How well do first-principles methods describe C11H8N2 (Fdd2)?

Volume
- calculated, r2SCAN+rVV10: 9.75 Å³/atom
- experiment: 10.32 Å³/atom (153 K, diffraction)